At the rVV10 level, Nb2 Pd1 S6 in C2/m, no. 12 ((010) in-plane biaxial strain of +2.4%, no out-of-plane cell relaxation) shows a calculated energy gap of 0.00 eV. As measured, ScNbO4 (P2/c) has a band gap of 4.8 eV (monoclinic wolframite-type, powder, UV-vis diffuse reflectance). At the DFT-HSE06 level, wolframite-type scandium niobate in P2/c, no. 13 shows a calculated energy gap of 5.14 eV.